According to rSCAN, RbBiV2O6 in I-42m has an electronic density of states near the Fermi level (within about 0.2 eV) of 0.318 states/eV per atom, a spin polarisation near the Fermi level of 99.99 % and a highest spin magnetic moment among all atomic sites of 1.077 μ_B.
According to HSE, PbTaNbO6 in P-1 (P-1 order with 67% unlike pairs) has a computed band gap of 3.97 eV.
According to LDA, Sc3Al in Pm-3m (on the lattice of Sc3Sn) has a bulk modulus B of 59 GPa.
According to PET-OMAD-S (machine-learned potential), Ba₃Y₄O₉ (barium yttrium oxide) in R3 (+2% biaxial strain in (101̄0), no Poisson relaxation) has an elastic strain energy of 9.613 meV per atom and a mean biaxial stress (tension positive) of 4.428 GPa.
At the GGA-PBEsol level, GdKSeS in P2/m shows a magnetization M of 1.75 Bohr magnetons per atom.
At the GGA-PBEsol level, Lu₃PBi₂ in P3̄m1 (same cell size and shape as Y₃PBi₂) shows an electronic density of states near the Fermi level (within about 0.2 eV) of 0.249 states/eV per atom.
According to PET-OMat-S (machine-learned potential), intermetallic TiMnIrRu in F4̄3m has an atomic volume of 14.3 Å³/atom.
At the LDA level, CaPb₂B₆O₁₂ in R3̄ (-2.25% (0001) biaxial strain) shows a directionally averaged hole effective mass (harmonic mean) of 1.528 mₑ.
According to r²SCAN, Nb₃HfSi₂Ge₂ in Pm (shear strain of +1.2% between the [001] and [010] directions) has an average nearest-neighbor distance ⟨d_NN⟩ of 2.543 angstrom, a d_min(Hf–first shell) of 2.634 angstrom and a longest Hf bond length in the first coordination shell of 2.772 angstrom.
At the r²SCAN+rVV10 level, Mo₂WSe₆ (molybdenum tungsten selenide) in C2/m shows an enthalpy of formation of -0.48 eV atom⁻¹.
At the BEEF-vdW level, Sc₄As₃S in Cmmm shows an electronic density of states near the Fermi level (within about 0.2 eV) of 0.258 states/eV per atom.
According to OFR2, MoRb₂OCl₅ in I4mm (+2% (110) biaxial strain) has a magnetization M of 0.11 Bohr magnetons per atom.
At the PET-OMAD-S (machine-learned potential) level, Cu₂GeAs₂ in I4̄2d shows an enthalpy of formation of 0.16 eV atom⁻¹.
At the vdW-DF-cx level, SrAsH in R3m (+0.75% (0001) biaxial strain) shows a directionally averaged hole effective mass (harmonic mean) of 0.234 mₑ, an elastic strain energy of 0.570 meV per atom and a mean biaxial stress (tension positive) of 0.550 GPa.
According to r²SCAN, GaBPAs in Pmm2 has an enthalpy of formation of -0.17 eV atom⁻¹.
According to r²SCAN, CaO2 in Fm-3m (remark: doubtful: a missing or small moment may come from starting with too little spin, or none) has an electronic density of states near the Fermi level (within about 0.2 eV) of 2.000 states/eV per atom, a Fermi velocity averaged over the Fermi surface of 2.139 10⁵ m/s and a relative energy vs. the I4/mmm polymorph of 789.7 meV per atom.
According to GGA-PBEsol, intermetallic Hf₃VRh₄ in I4/mmm has a min. optical phonon freq. at Γ (imag. as negative) of -63.65 1/cm.
According to r²SCAN, AlAuSTe in I2₁2₁2₁ (remark: doubtful) has a directionally averaged hole effective mass (harmonic mean) of 0.286 mₑ.
At the MACE-MPA-0 (machine-learned potential) level, Pb₅SSe₃Te in I4mm shows an enthalpy of formation of -0.52 eV atom⁻¹.
According to r²SCAN, In₄NSb₃ in I4̄2m has a Hill-averaged shear modulus G_H of 24.84 GPa, an aggregate Young's modulus Y (VRH) of 65.02 GPa, an elastic tensor component C11 of 80.36 GPa, an elastic tensor component C12 of 45.09 GPa, an elastic tensor component C13 of 45.63 GPa and an elastic tensor component C33 of 76.89 GPa.
At the optB86b-vdW level, intermetallic MoFeIr₂ in P4/mmm (+1.2% uniaxial strain parallel to [001]) shows an atomic volume of 13.6 Å³/atom.
At the PET-OMat-S (machine-learned potential) level, B5P2BiSb2 in R3m shows an enthalpy of formation of 0.34 eV atom⁻¹.
According to HSE, FeBaO₂H in P4/mmm (moments aligned ↑↑↓) has a highest spin magnetic moment among all atomic sites of 4.108 μ_B.
At the r²SCAN level, Ru₂As₃Bi in Pm shows a lowest photon energy hν with α ≥ 10 μm⁻¹ of 1.026 eV, a R(589 nm) of 47.35 %, a refractive index at 589 nm of 4.940, an optical extinction coefficient at a wavelength of 589 nm of 1.501, a refractive index at 193 nm of 1.157 and an optical extinction coefficient at a wavelength of 193 nm of 2.632.
According to LDA, TaAuLi₂Se₂S₂ in Fmm2 has a m_e* of 0.33 mₑ.
At the r²SCAN level, Fe₆AlGaB (iron aluminum gallium boride) in P6̄ (ferromagnetic configuration) shows an atomic volume of 11.7 Å³/atom.
According to EAM (force field), intermetallic Fe₃Pd₂Ni in C2/m (under 9 GPa) has an atomic volume of 12.1 Å³/atom.
According to r²SCAN, Hg₃Pb₂S₄Se in Imm2 has an enthalpy of formation of -0.26 eV atom⁻¹.
At the HSEsol level, BeHgZn₂Se₄ (beryllium mercury zinc selenide) in R3m (+3% uniaxial strain parallel to [0001]) shows a computed band gap of 0.97 eV.
According to GGA-PBEsol, SnS in P63/mmc (at 1.5 GPa) has an atomic volume of 23.1 Å³/atom. As measured, SnS (Pnma) at ambient pressure has a volume of 24.19 Å³/atom (diffraction).
At the r²SCAN level, intermetallic V₅W₂ in R3̄m shows a ρ_calc of 10.56 g/cm^3, an average nearest-neighbor distance ⟨d_NN⟩ of 2.555 angstrom, a unit cell dimension a of 4.320 angstrom, a c lattice constant of 18.16 angstrom and an average distance from the V site to its first coordination shell of 2.754 angstrom.
At the HSE level, PbSrOSe₂ in Pnma (remark: doubtful: it includes the strain energy of another functional's geometry) shows an enthalpy of formation of -1.17 eV atom⁻¹.